{"formula": "ScPS4", "sg": "I-4, no. 82", "xc": "PBEsol", "me* [m_e]": 3.28}
{"formula": "SnGe7", "sg": "P3m1", "xc": "MACE-MPA-0 (machine-learned potential)", "formation energy per atom [eV atom⁻¹]": 0.0}
{"formula": "cubic SrTiO3", "sg": "Pm-3m", "case": "-1% biaxial strain in the (001) plane", "xc": "WC", "computed E_gap [eV]": 1.8, "experiment": "unstrained SrTiO3 (Pm-3m): band gap = 3.2 eV (298 K)"}
{"formula": "Na2SrV4O12", "sg": "P4/nbm", "case": "+3% uniaxial strain along [110], other dimensions held", "xc": "PBEsol", "E_strain [meV per atom]": 2.786, "uniaxial stress (tension positive) [GPa]": 2.168}
{"formula": "Bi6Se2Te7", "sg": "C2/m, no. 12", "xc": "r2SCAN+D3(BJ)", "hole conductivity effective mass (directional harmonic mean) [m_e]": 0.205}
{"formula": "La5YO9", "sg": "R3, no. 146", "xc": "PBEsol", "remark": "doubtful", "hole conductivity effective mass (directional harmonic mean) [m_e]": 1.066}
{"formula": "AgO4I", "sg": "I-42m, no. 121", "xc": "r2SCAN+D3(BJ)", "computed E_gap [eV]": 0.7, "experiment": "AgO4I (I41/a): band gap = 1.69 eV (direct)"}
{"formula": "rhombohedral MoS2", "xc": "GW (G0W0@PBE)", "computed E_gap [eV]": 1.1}
{"formula": "MnFePtCo5", "sg": "Pmmm, no. 47", "case": "under uniaxial strain of -2.4% in the [001] direction", "xc": "PBEsol", "lattice parameter along the a axis [Å]": 3.564, "b [Å]": 5.065, "cell parameter along the c axis [Å]": 4.945, "density [g/cm3]": 11.17, "average nearest-neighbor distance ⟨dNN⟩ [Å]": 2.433, "minimum first-shell distance around Co [Å]": 2.395}
{"formula": "PdPt2Co3O6", "sg": "C2/m, no. 12", "case": "external pressure of 8 GPa", "xc": "PET-OMat-S (machine-learned potential)", "cell volume per atom [A^3/atom]": 10}
{"formula": "AgGaOS", "sg": "P3m1", "xc": "PBEsol", "lattice parameter along the a axis [Å]": 3.350, "cell parameter along the c axis [Å]": 6.692, "density [g/cm3]": 5.761, "average nearest-neighbor distance ⟨dNN⟩ [Å]": 2.147, "minimum first-shell distance around Ag [Å]": 2.322, "longest Ag bond length in the first coordination shell [Å]": 2.487}
{"formula": "In2GeSiO7", "sg": "Cm", "case": "+2.4% biaxial strain in the (010) plane, other dimensions held", "xc": "PBE", "remark": "doubtful", "hole conductivity effective mass (directional harmonic mean) [m_e]": 2.961, "E_strain [meV per atom]": 12.79}
{"formula": "Cs2HgBr4", "sg": "P21, no. 4", "xc": "PBEsol", "hole conductivity effective mass (directional harmonic mean) [m_e]": 0.868}
{"formula": "NaCl-type SnSe", "xc": "AM05", "cell volume per atom [A^3/atom]": 26, "experiment": "volume = 27.27 Å³/atom (diffraction)"}
{"formula": "L11 PtCu", "sg": "R-3m", "case": "-1% uniaxial strain along [0001]", "xc": "WC", "electronic DOS in a window of about ±0.2 eV centered on the Fermi energy [states/eV per atom]": 0.453, "mean Fermi speed [10⁵ m/s]": 6.985}
{"formula": "HfZrPdPtSi2", "sg": "Pmc21", "case": "-0.8% biaxial strain in the (010) plane", "xc": "CHGNet 0.3.0 (machine-learned potential)", "cell volume per atom [A^3/atom]": 16}